Calculated properties

[HSE06] RhNbO4, (001) film, about 13 Å thick (on the ordered crystal's own axes), with Se for the outermost O: ionization potential = 5.94 eV
[r2SCAN+rVV10] SrAg₂Te₂ [P3̄m1], (112̄0)-oriented surface, 6.9 Å film: ionization potential = 4.48 eV
[HISS] delafossite ScCuO2 [R-3m], (11-20) surface, 8.0 Å film: ionization potential = 5.34 eV
[optB88-vdW] CdZn₄Se₂Te₃ [Cm], (0 1 0)-oriented surface, 8.5 Å film: ionization potential = 5.56 eV
[r2SCAN] InSiTe₃, free-standing 2D crystal: ionization potential = 5.51 eV
[PBEsol] SrTiO₃ (strontium titanate) [P2₁/m], (1 0 0)-oriented surface, 21.5 Å film: ionization potential = 5.53 eV [experimental value: SrTiO3 (cubic perovskite, Pm-3m): ionisation energy 7.5 eV ((001) face, photoelectron spectroscopy)]
[r2SCAN] ScPS₄ (scandium thiophosphate), Ti at the Sc position (Ti_Sc) in a sheet, 1 in 6: ionization potential = 5.54 eV
[LDA] CuBiS₂ [Fdd2], (1 0 0)-oriented surface, 7.6 Å film: ionization potential = 4.49 eV
[PBEsol] PbFCl-type BaFI, (1 0 0)-oriented surface, 6.9 Å film: ionization potential = 4.83 eV
[HSEsol] LuBiO₂ [R3̄m], (112̄0)-oriented surface, 3.4 Å film (remark: doubtful: this k-mesh is coarse for a metal): ionization potential = 4.05 eV
[PBEsol] Ca₂MgO₃ [Immm], (0 0 1)-oriented surface, 19.5 Å film: ionization potential = 3.42 eV
[LDA] SbSe₂ [C2/m], free-standing 2D crystal, 1 layer: ionization potential = 5.26 eV
[HSE06+D3] Sn₂S₃Te [C2/m], free-standing 2D crystal, 1 layer: ionization potential = 6.41 eV
[HSE06] GaAl3P2As2 [P3m1], (11-20) surface, 9.8 Å film: ionization potential = 5.87 eV
[PBEsol] Na₃H₂I, film with its surfaces parallel to the (100) planes, about 9 Å thick (on the ordered crystal's own axes): ionization potential = 4.78 eV
[LDA] MnBiS₂Cl [Pnma], (0 1 0)-oriented surface, 3.8 Å film (remark: not the ground state): ionization potential = 5.57 eV
[rVV10] WMoS3Se [Pmc21], sheet, 1 layer (remark: doubtful): ionization potential = 6.01 eV
[PBEsol+U] K₂NiF₆ (potassium hexafluoronickelate(IV)) [Fm3̄m], (1 1 0)-oriented surface, 5.7 Å film: ionization potential = 8.33 eV
[HSE12s] Fr₂Zn₂Te₃ [C2/m], (0 1 0)-oriented surface, 8.9 Å film (remark: doubtful: the cells may differ in a second way, such as a distortion that only some of them made, so their differences needn't come from the stated change): ionization potential = 4.88 eV
[N12] SrTeO₄ (strontium tellurate) [C2/c], (0 0 1)-oriented surface, 8.2 Å film: ionization potential = 5.58 eV
[r2SCAN] CsCuSe [Cmcm], (1 0 0)-oriented surface, 5.4 Å film: ionization potential = 1.94 eV
[PBEsol+D3(BJ)] K2NaI3 [Immm], (100) surface, 7.2 Å film: ionization potential = 5.17 eV
[r2SCAN] HfSeHBr, sheet (remark: doubtful): ionization potential = 6.40 eV
[TM] SnHgS₂ [P3̄m1], (112̄0)-oriented surface, 7.3 Å film: ionization potential = 5.00 eV